ordered Mg0.5Zn0.5O in P3m1 / DFT-PBEsol / min. optical phonon freq. at Γ (imag. as negative): 131.1 1/cm / ε_∞ (isotropic average): 3.804
L12 AuCu3, constrained to the PdCu3 lattice / EAM (force field) / min. optical phonon freq. at Γ (imag. as negative): 127.0 1/cm
Ir2Pd in I4/mmm, uniaxial strain ε = -4.5% along [001] / DFT (LDA) / min. optical phonon freq. at Γ (imag. as negative): 153.5 1/cm
Al2NP in P-6m2 / rev-vdW-DF2 / min. optical phonon freq. at Γ (imag. as negative): -300.7 1/cm
ordered K0.5Na0.5GaTe2 in I422 / MACE-MPA-0 (machine-learned potential) / min. optical phonon freq. at Γ (imag. as negative): 29.10 1/cm
Ni2ZnC in Fm-3m / DFT-PBEsol / min. optical phonon freq. at Γ (imag. as negative): -259.5 1/cm
ordered Ge0.1Si0.9 in I-4m2 / MACE-MPA-0 (machine-learned potential) / min. optical phonon freq. at Γ (imag. as negative): 96.80 1/cm
ordered Sn0.25Ge0.75 in P-3m1, (0001)-plane biaxial strain: +4.5%, cell clamped out of plane / GFN1-xTB (tight binding) / min. optical phonon freq. at Γ (imag. as negative): 35.47 1/cm
Sr2HfRuO6 in P4/mmm / SevenNet-l3i5 (machine-learned potential) / min. optical phonon freq. at Γ (imag. as negative): -122.3 1/cm
CoCu2 in P-3m1, constrained to the PtCu2 lattice / PET-OMat-S (machine-learned potential) / min. optical phonon freq. at Γ (imag. as negative): 92.79 1/cm
In4BAsSb4 in R3m / PET-OMAD-S (machine-learned potential) / min. optical phonon freq. at Γ (imag. as negative): 24.97 1/cm
B2 RuAl in Pm-3m, +2% biaxial strain in the (111) plane, other dimensions held / rev-vdW-DF2 / min. optical phonon freq. at Γ (imag. as negative): 272.9 1/cm
ordered AlP0.25As0.75 in Cm / SevenNet-l3i5 (machine-learned potential) / min. optical phonon freq. at Γ (imag. as negative): 81.09 1/cm
w-BN in P63mc, +1.5% biaxial strain in the (0001) plane / DFT-PBEsol / min. optical phonon freq. at Γ (imag. as negative): 467.0 1/cm / ε_∞ (isotropic average): 4.599; vs measured: unstrained BN (F-43m): electronic permittivity = 4.5
TaVS5 in C2/m / PET-MAD-S 1.6 (machine-learned potential) / min. optical phonon freq. at Γ (imag. as negative): -198.7 1/cm
AgAu2In in F-43m / MACE-MPA-0 (machine-learned potential) / min. optical phonon freq. at Γ (imag. as negative): 79.17 1/cm
TiNbMo2 in Imm2 / PET-OMat-S (machine-learned potential) / min. optical phonon freq. at Γ (imag. as negative): 161.9 1/cm
Ge2CdZnO4 in Cm / MACE-MPA-0 (machine-learned potential) / min. optical phonon freq. at Γ (imag. as negative): 46.59 1/cm
GeSi5C6 in P3m1, -4.5% isotropic strain within the (0001) plane / GFN1-xTB (tight binding) / min. optical phonon freq. at Γ (imag. as negative): 103.6 1/cm
LaFeS3 in Pm-3m / SevenNet-0 (machine-learned potential) / min. optical phonon freq. at Γ (imag. as negative): -73.37 1/cm
TiMoN2 in C2/m / PET-MAD-S 1.6 (machine-learned potential) / min. optical phonon freq. at Γ (imag. as negative): -214.9 1/cm
ordered PbTi0.5Zr0.5O3 in P4/mcc / SevenNet-l3i5 (machine-learned potential) / min. optical phonon freq. at Γ (imag. as negative): -292.9 1/cm
HgZnSnS4 in I-4 / PET-OMat-S (machine-learned potential) / min. optical phonon freq. at Γ (imag. as negative): 47.95 1/cm
ordered HgS0.5Se0.5 in P3m1 / DFT-r2SCAN / min. optical phonon freq. at Γ (imag. as negative): 18.42 1/cm
GaAlNP in P3m1 / PET-OMat-S (machine-learned potential) / min. optical phonon freq. at Γ (imag. as negative): 121.9 1/cm
PtCuAl in F-43m / EAM (force field) / min. optical phonon freq. at Γ (imag. as negative): 176.6 1/cm
La2CoHfO6 in P4/mmm / PET-OMat-S (machine-learned potential) / min. optical phonon freq. at Γ (imag. as negative): -103.4 1/cm
rhombohedral LaGaO3 in R-3c, +0.75% biaxial strain in the (0001) plane / DFT-PBEsol / min. optical phonon freq. at Γ (imag. as negative): 34.67 1/cm
ordered CdS0.8Se0.2 in C2/m / SevenNet-l3i5 (machine-learned potential) / min. optical phonon freq. at Γ (imag. as negative): 48.37 1/cm
ordered InSb0.25P0.75 in P-43m / DFT-PBE (remark: doubtful) / min. optical phonon freq. at Γ (imag. as negative): 62.91 1/cm
HfSi5N8 in R-3m / DFT-PBE / min. optical phonon freq. at Γ (imag. as negative): 106.7 1/cm / ε_∞ (isotropic average): 6.228
AgAl3 in Pm-3m / DFT-PBE / min. optical phonon freq. at Γ (imag. as negative): 88.40 1/cm